MoSr$_3$O$_6$ in C2/m / CAM-B3LYP / computed smallest valence-to-conduction band gap at the same k-point: 6.965 eV / optical transition energy (median): 12.52 eV
TlLiGeF$_6$ in F-43m / PET-MAD-S 1.6 (machine-learned potential) / heat of formation: -2.67 eV per atom
Ti8Fe6IrPt in I4/mmm / DFT-PBEsol / computed VBM–CBM gap: 0.00 eV
Sc3TeS2 in P-3m1 / r2SCAN+D3(BJ) / calculated density: 4.049 g/cc / average nearest-neighbor distance: 2.671 Å / length of lattice vector a: 3.762 Å / c lattice constant: 21.86 Å / average distance from the Sc site to its first coordination shell: 2.733 Å
low cristobalite (silicon(IV) oxide), +4.5% shear strain between [001] and [100] / DFT-PBEsol (remark: doubtful: the cell may not be fully relaxed) / computed smallest valence-to-conduction band gap at the same k-point: 5.564 eV; vs measured: unstrained SiO2 (P42/mnm): optical gap 8.75 eV (single crystal, 290 K, optical absorption threshold)
SrSb$_2$ in P2$_1$/m / PET-OMAD-S (machine-learned potential) / V/N: 30.3 A^3/atom
ordered AgCd$_{0.5}$Zn$_{1.5}$GaS$_4$ in P1, +3% uniaxial strain along [010], other dimensions held / DFT-r2SCAN / directionally averaged hole effective mass (harmonic mean): 0.570 m₀ / strain-induced change in total energy: 5.661 meV atom⁻¹ / stress along the uniaxial loading direction (positive for tension): 2.982 GPa
VKCl$_6$ in F-43m, +1% uniaxial strain along [111] / DFT-PBEsol / V/N: 27.6 A^3/atom
Pd$_5$MnSi in P4/mmm / TPSS / V/N: 14.9 A^3/atom
NaCl-type yttrium monosulphide / DFT-HSE06 / electronic density of states near the Fermi level (within about 0.2 eV): 0.406 states/eV per atom / average Fermi velocity: 9.703 10⁵ m/s / shear modulus (VRH average): 44.13 GPa / Hill-averaged Young's modulus: 115.6 GPa / single-crystal elastic constant C11: 244.0 GPa / single-crystal elastic constant C12: 29.93 GPa; vs measured: shear modulus 48.9 GPa (from the elastic constants, on a single crystal), Young's modulus 125.5 GPa (single crystal, isotropic average of ultrasonic single-crystal elastic constants), C11 250 GPa, C12 20 GPa
octafluoronaphthalene (C$_{10}$F$_8$), +0.8% uniaxial strain along [010] / rVV10 (remark: doubtful) / directionally averaged hole effective mass (harmonic mean): 7.034 m₀
VCa$_2$O$_3$ in Immm / DFT-r2SCAN (remark: doubtful) / directionally averaged hole effective mass (harmonic mean): 4.998 m₀